Task: estimate the GFN1-xTB (tight binding) result for ordered Si0.5Ge0.5 in P3m1, trigonal (remark: without LO-TO splitting).
Answer: top zone-centre optical mode 333 cm-1
As measured, Si0.5Ge0.5 (diamond-type random alloy, Fd-3m) has a highest zone-centre phonon of 490 cm⁻¹ (film, 300 K, Raman scattering).

Task: estimate the GGA-PBEsol result for HfSnO3 in R3m, rhombohedral ((0001) biaxial strain, ε∥ = -4.5%, ε⊥ = 0).
Answer: lowest optical phonon frequency at Γ (imaginary shown as negative) 128.1 cm-1, mean clamped-ion dielectric constant 6.224, isotropically averaged refractive index n(λ → ∞) 2.495 and optical anisotropy Δn (ne − no) -0.074

Task: estimate the HSE06 hybrid DFT result for InPt2Ti2Sb in I-42d, tetragonal.
Answer: volume per atom 19.6 Å^3/atom

Q: What does HSE06 hybrid DFT give for Ga6InP4Sb3 in Cm, monoclinic?
A: The calculated Eg^dir is 0.764 eV.

Task: estimate the GGA-PBEsol result for ZrPtZn2 in Cmcm.
Answer: lowest optical phonon frequency at Γ (imaginary shown as negative) 81.93 cm-1, e-ph coupling constant 0.407 and electron mean free path λ (300 K) 6.652 nm

Q: What does r2SCAN meta-GGA give for Ag2CoPd3 in P4/mmm, tetragonal?
A: The magnetic moment is 0.46 Bohr magnetons per atom.

Task: estimate the r2SCAN meta-GGA result for KB2BiO6 in R-3, rhombohedral.
Answer: volume per atom 13.5 Å^3/atom

Task: estimate the rVV10 result for In2CF2 in P-3m1, trigonal.
Answer: volume per atom 13.8 Å^3/atom

Q: What does EAM (force field) give for PtNiMo2Ti8 in I4/mmm, tetragonal (-0.75% equibiaxial strain in (100))?
A: The ΔE vs. the undeformed cell is 1.408 meV/atom and the half-trace of the in-plane stress tensor (compression negative) is -1.859 GPa.

Task: estimate the GGA-PBEsol result for WPtAl2 in P4/mmm.
Answer: volumetric mass density 12.42 g/cm3, nearest-neighbor distance averaged over all atoms 2.660 Å, cell length a 4.411 Å, unit cell dimension c 2.975 Å and mean W-site bond distance (CN = 8) 2.660 Å

Q: What does BEEF-vdW give for AlB3N3As in R3m, rhombohedral?
A: The calculated electronic band gap is 0.00 eV.

Q: What does DFT-LDA give for TiCrNiAl in F-43m (-2.4% uniaxial strain along [001])?
A: The calculated electronic band gap is 0.00 eV.

Q: What does optB86b-vdW give for Pd2Rb3KH4 in Amm2, orthorhombic (-1.6% strain applied along the [010] axis)?
A: The calculated Eg^dir is 1.150 eV.

Q: What does r2SCAN meta-GGA give for Ba2ZnWO6 in Fm-3m?
A: The calculated electronic band gap is 3.43 eV.

Task: estimate the WC result for MgZr3 in Pmmn.
Answer: electronic density of states near the Fermi level (within about 0.2 eV) 0.982 states/eV per atom

Q: What does HSEsol give for MnNa3H6 in R-3, rhombohedral (-1.2% equibiaxial strain in (11-20))?
A: The calculated electronic band gap is 2.31 eV.

Task: estimate the MACE-MPA-0 (machine-learned potential) result for AlScCs2Te4 in C2, monoclinic ((001) biaxial strain, ε∥ = +3%, ε⊥ = 0).
Answer: ΔE vs. the undeformed cell 4.088 meV/atom and half-trace of the in-plane stress tensor (compression negative) 0.445 GPa

Task: estimate the r2SCAN meta-GGA result for V2Sr3O6 in I4/mmm, tetragonal.
Answer: volumetric mass density 5.115 g/cm3, nearest-neighbor distance averaged over all atoms 2.095 Å, cell length a 3.866 Å, unit cell dimension c 20.01 Å and mean V-site bond distance (CN = 5) 1.945 Å

Q: What does r2SCAN meta-GGA give for V2MoC2 in R-3m, rhombohedral?
A: The volumetric mass density is 6.874 g/cm3, the nearest-neighbor distance averaged over all atoms is 2.033 Å, the cell length a is 2.987 Å, the unit cell dimension c is 20.81 Å and the mean Mo-site bond distance (CN = 6) is 2.190 Å.

Q: What does GGA-PBEsol give for GaAsO4 in I-4, tetragonal?
A: The ε(0) is 5.2.

Task: estimate the HSE06+D3(BJ) result for BiInSb2S6 in Cm.
Answer: lowest optical phonon frequency at Γ (imaginary shown as negative) 53.70 cm-1

Q: What does MACE-MPA-0 (machine-learned potential) give for AgLu3O6 in P2/m, monoclinic?
A: The E_form is -2.86 eV per atom.

Task: estimate the PET-OMat-S (machine-learned potential) result for GaAl2Zn6V3 in C2/m, monoclinic.
Answer: lowest optical phonon frequency at Γ (imaginary shown as negative) 112.5 cm-1

Task: estimate the PET-OMat-S (machine-learned potential) result for WIn6O12 in R-3, rhombohedral (remark: without LO-TO splitting).
Answer: top zone-centre optical mode 775 cm-1

Task: estimate the PET-MAD-S 1.6+D3(BJ) (machine-learned potential) result for MgRaPH in P3m1, trigonal.
Answer: volume per atom 23.1 Å^3/atom

Q: What does r2SCAN meta-GGA give for Nb2ZrN3 in R32, rhombohedral?
A: The cell length a is 5.253 Å, the unit cell dimension c is 16.69 Å, the volumetric mass density is 7.970 g/cm3 and the nearest-neighbor distance averaged over all atoms is 2.214 Å.

Task: estimate the r2SCAN meta-GGA result for NiSi in Pmmn, orthorhombic (+1.12% shear deformation between [001] and [010]).
Answer: lowest optical phonon frequency at Γ (imaginary shown as negative) 186.8 cm-1

Q: What does MGGAC give for Al5GaN5P in P3m1, trigonal ((0001) biaxial strain, ε∥ = +3%, ε⊥ = 0)?
A: The calculated electronic band gap is 0.00 eV.

Q: What does GGA-PBEsol give for AlIrMo3Nb3 in R3, rhombohedral?
A: The elastic modulus C44 is 113.6 GPa, the polycrystalline Poisson's ratio ν (Hill average) is 0.322, the longitudinal sound velocity vl (polycrystalline) is 5.914 km/s, the S-wave velocity of the polycrystalline material is 3.029 km/s and the elastic-constant Debye temperature TD is 402.0 K.

Q: What does r2SCAN meta-GGA give for MnBi2CuO6 in C2/m, monoclinic (remark: not the ground state)?
A: The directional harmonic mean hole mass ⟨1/mh*⟩⁻¹ is 1.460 mₑ and the maximum local spin moment is 2.654 μ_B.

Q: What does GGA-PBEsol give for CoNiO2 in R-3m, rhombohedral (+3.6% equibiaxial strain in (0001))?
A: The volume per atom is 9.8 Å^3/atom.

Q: What does HSE06 hybrid DFT give for Pd5Ta in Cmmm, orthorhombic (remark: without LO-TO splitting)?
A: The top zone-centre optical mode is 217 cm-1.